As measured, TaIr3 (Pm-3m) has a volume of 14.67 Å³/atom (diffraction). According to DFT-r2SCAN, TaIr₃ (space group Pmmn) has a cell volume per atom of 15 Å³ per atom. According to DFT-PBEsol, Nb6V7 (space group R-3m) has a cell volume per atom of 15 Å³ per atom. At the GAM level, Cs₂CuAuCl₆ (space group I4/mmm) shows a cell volume per atom of 31 Å³ per atom. According to DFT-PBEsol, LiAs₃O₈ (space group C2/m) ((001) biaxial strain, ε = -1.5%) has a cell volume per atom of 12 Å³ per atom. According to N12, LaSc₃As₄Se₄ (space group Pm) has a cell volume per atom of 20 Å³ per atom. When C22H14N2 (P21/c) at ambient pressure is measured, the volume is 9.59 Å³/atom (293 K, diffraction). At the PET-MAD-S 1.6+D3(BJ) (machine-learned potential) level, C22H14N2 (space group P21/c) (at 4.5 GPa) shows a cell volume per atom of 8 Å³ per atom. Experimentally, unstrained Ag (Fm-3m) has a volume of 17.05 Å³/atom (293 K, diffraction). At the DFT-HSE06 level, Ag (space group Fm-3m) (-0.75% biaxial strain in the (111) plane) (remark: doubtful: the k-mesh, or the interpolation on it, may be too coarse) shows a cell volume per atom of 18 Å³ per atom. According to SevenNet-l3i5 (machine-learned potential), Li₂YScTe₄ (space group P1̄) has a cell volume per atom of 27 Å³ per atom. At the DFT-PBEsol level, SiGa (space group I4̄m2) shows a cell volume per atom of 17 Å³ per atom. At the DFT (LDA) level, InSnTe (space group R3̄m) shows a cell volume per atom of 35 Å³ per atom. At the DFT-HSE06 level, BaAl₂TiO₆ (space group R32) shows a cell volume per atom of 11 Å³ per atom. As measured, unstrained Cu2CdGeS4 (Pmn21) has a volume of 19.85 Å³/atom (diffraction). At the PET-MAD-S 1.6 (machine-learned potential) level, wurtzstannite Cu₂CdGeS₄ ((010) biaxial strain, ε = +0.5%) shows a cell volume per atom of 20 Å³ per atom. According to PET-OMAD-S (machine-learned potential), AlAu3O6 (space group C2/m) (+0.5% uniaxial strain along [010]) has a cell volume per atom of 12 Å³ per atom. At the DFT-r2SCAN level, TaMo₂B₂ (space group P4/mbm) shows a cell volume per atom of 12 Å³ per atom. According to PET-OMat-S (machine-learned potential), CaMgCo₂Si₂ (space group P3̄m1) (at a pressure of 9 GPa) has a cell volume per atom of 15 Å³ per atom. At the DFT-PBEsol level, In₅GaNAs₅ (space group Cm) shows a cell volume per atom of 25 Å³ per atom. According to DFT-PBEsol, Ta3Co2Mo4 (space group P-3m1) has a cell volume per atom of 15 Å³ per atom. According to DFT-PBEsol, CoCu (space group Pm-3m) has a cell volume per atom of 11 Å³ per atom. At the r²SCAN+SOC level, Sr₄Au₃Sb (space group I4/mmm) ((001) biaxial strain, ε = +1%) shows a cell volume per atom of 29 Å³ per atom. Experiment gives Bi3O4Br (Pnna) a volume of 19.23 Å³/atom (diffraction). At the LAK level, Bi3O4Br (space group P4/mmm) shows a cell volume per atom of 19 Å³ per atom. Experimentally, C3H6O (P21/c) has a volume of 8.99 Å³/atom (240 K, diffraction). According to r²SCAN+D3(BJ), C₃H₆O (space group P2₁/c) has a cell volume per atom of 8 Å³ per atom. According to PBEsol+D3, Kr (space group Fm3̄m) (at a pressure of 1.5 GPa) has a cell volume per atom of 36 Å³ per atom. According to HSE06+D3, C₄H₇N₃S₂ (space group P2₁/c) (remark: doubtful: the cells may differ in a second way, such as a distortion that only some of them made, so their differences needn't come from the stated change) has a cell volume per atom of 11 Å³ per atom. At the DFT-PBEsol level, Zn3N2 (space group C2/m) shows a cell volume per atom of 11 Å³ per atom. According to DFT-PBEsol, Ti4N3SO (space group Cm) (-0.8% biaxial strain in the (001) plane) has a cell volume per atom of 11 Å³ per atom. According to PET-MAD-S 1.6 (machine-learned potential), Fr₃KBr₄ (space group Cmmm) (uniaxial [010] strain of +3%) has a cell volume per atom of 49 Å³ per atom. At the DFT-r2SCAN level, ordered ReSTe₀.₅Se₀.₅ (space group Imm2) shows a cell volume per atom of 20 Å³ per atom. According to DFT-HSE06, In2Ga2B4AsP7 (space group P1) (P1 order with 17% unlike pairs) has a cell volume per atom of 17 Å³ per atom. At the DFT-r2SCAN level, PbMgSn₃Se₂Te₃ (space group Amm2) ((001) biaxial strain, ε = +0.5%) shows a cell volume per atom of 30 Å³ per atom. At the DFT-HSE06 level, Pb₃MgS₄ (space group P4/mmm) shows a cell volume per atom of 25 Å³ per atom. At the DFT-r2SCAN level, IrZn₂Ge (space group P6₃/mmc) shows a cell volume per atom of 15 Å³ per atom. According to MACE-MPA-0 (machine-learned potential), CuZn₅ (space group Cmmm) has a cell volume per atom of 14 Å³ per atom.